{"compound": "YInO₃", "space_group": "Pnma", "system": "-1.5% biaxial strain in the (001) plane", "method": "PBEsol", "remark": "without LO-TO splitting", "ω_max(Γ) [cm-1]": 626, "measured": "unstrained YInO3 (P63cm): highest zone-centre phonon 611 cm⁻¹ (powder, 295 K, Raman)"}
{"compound": "ordered In₀.₈Al₀.₂P₀.₈As₀.₂", "space_group": "Imm2", "system": "-1.5% biaxial strain in the (010) plane", "method": "PET-OMAD-S (machine-learned potential)", "remark": "without LO-TO splitting", "ω_max(Γ) [cm-1]": 407}
{"compound": "CuScSe₂", "space_group": "Pmm2", "system": "at 0.5 GPa", "method": "vdW-DF2", "remark": "without LO-TO splitting", "ω_max(Γ) [cm-1]": 262}
{"compound": "TiMoGe₂Si₂", "space_group": "Amm2", "system": "-2% uniaxial strain along [001]", "method": "CHGNet 0.3.0 (machine-learned potential)", "remark": "without LO-TO splitting", "ω_max(Γ) [cm-1]": 256}